## 2H-ScCuO2 (11-20) in #194, 8.0 Å thick
HSEsol results
computed smallest valence-to-conduction band gap at the same k-point: 3.416 eV
expt.: bulk ScCuO2 (3-layer polytype, R-3m): optical gap = 3.88 eV (powder, UV-vis absorption spectra)

## stishovite (silicon dioxide), (1 1 0) facet, 6.0 Å thick
HSE06@PBE results
computed smallest valence-to-conduction band gap at the same k-point: 6.041 eV
expt.: bulk SiO2 (P42/mnm): optical gap = 8.75 eV (single crystal, 290 K, optical absorption threshold)